formula	symmetry	system	functional	V/N [Å³/atom]	measured
rhombohedral cadmium zinc telluride Cd2Zn5Te7	R3m	-	Stillinger-Weber (force field)	29.9	-
cubic calcium scandium niobium oxide Ca2ScNbO6	Fm-3m	-	MACE-MPA-0 (machine-learned potential)	13.3	-
monoclinic Pd-Au-In compound Pd2AuIn4	C2/m	-	DFT-r2SCAN	21.6	-
tetragonal silver copper titanium sulfide Ag2Cu2TiS4	I-42m	-	DFT-PBEsol	19.0	-
Mg2AuGaSe4	I-42m	at 8 GPa	DFT-HSE06	22.7	-
BeSnSb2	I-42d	-	PET-OMAD-S (machine-learned potential)	27.5	-
tetragonal iridium nickel silicide IrNiSi4	P4/mmm	-	DFT-r2SCAN	14.1	-
rhombohedral sodium thallium indium fluoride Na2TlInF6	R3	-	DFT-r2SCAN	15.9	-
tetragonal Hf-Ni compound Hf5Ni	P4/mmm	-	MACE-MPA-0 (machine-learned potential)	20.2	-
trigonal Mg-Y-Au-Hg compound MgYAu2Hg2	P-3m1	-	AM05	20.8	-
tetragonal BeMgSi2P4	I-4	-	DFT (LDA)	18.2	-
tetragonal copper zinc gallium telluride CuZn2GaTe4	I-42m	(100) plane strained biaxially by -1.6%	MACE-MPA-0 (machine-learned potential)	28.8	-
rhombohedral Ta-Mo compound Ta3Mo4	R-3m	-	PET-OMAD-S (machine-learned potential)	16.2	-
tetragonal gallium aluminum arsenide GaAl4As5	I-4m2	-	DFT-r2SCAN	22.9	-
tetragonal Co-Cu-Al compound CoCuAl2	P4/mmm	-	LAK	12.6	-
hexagonal Sc2PBi	P6_3/mmc	(11-20) plane strained biaxially by +0.5%	DFT-HSE06	22.7	-
Ni2B	C2/m	-	r2SCAN+rVV10	8.7	Ni2B (I4/mcm): volume 8.82 Å³/atom (diffraction)
orthorhombic Cu-Ni compound Cu2Ni	Cmcm	-	PET-OMat-S (machine-learned potential)	11.4	-
trigonal tungsten molybdenum aluminum carbide W3MoAl2C2	P3m1	-	WC	13.1	-
tetragonal magnesium indium nitride Mg3InN3	P4/mmm	-	TPSS	12.7	-
tetragonal Rh-Cu-Al compound RhCu3Al4	P4/mmm	-	MACE-MPA-0 (machine-learned potential)	13.2	-
orthorhombic ZrGeO4	Cmmm	(010) plane strained biaxially by -2.25%	DFT (LDA)	10.6	unstrained ZrGeO4 (I41/a): volume 10.41 Å³/atom (diffraction)
skippenite (Bi2Se2Te)	-	-	HSE06+D3(BJ)	28.9	volume 29.43 Å³/atom (diffraction)
tetragonal calcium gallium selenide CaGa2Se4	I422	-	DFT-PBEsol	24.3	CaGa2Se4 (Fddd): volume 25.00 Å³/atom (diffraction)
tetragonal lanthanum niobium oxide LaNbO4	I4_1/a	-	MS-B86bl	14.4	LaNbO4 (C2/c): volume 13.95 Å³/atom (diffraction)
tetragonal Li-Mg-La-Pd compound LiMgLaPd2	I-4m2	+1.6% axial strain in the [100] direction	DFT-PBEsol	19.9	-
monoclinic Sn2Ge2S3Se	Cm	(001) plane strained biaxially by +1%	DFT-PBEsol	22.7	-
tetragonal ZnAg2SiS4	I-4	-	DFT-HSE06	21.0	-
Sr2AuIn3	Cm	-	r2SCAN+SOC	28.0	-
rock-salt GaTe	Fm-3m	-	DFT-r2SCAN	25.1	GaTe (C2/m): volume 29.94 Å³/atom (diffraction)
CaSnS2	P4/mmm	-3% biaxial strain in the (001) plane	DFT-r2SCAN	22.7	-
rhombohedral YNaSeTe	R3m	-	DFT-PBEsol	27.6	-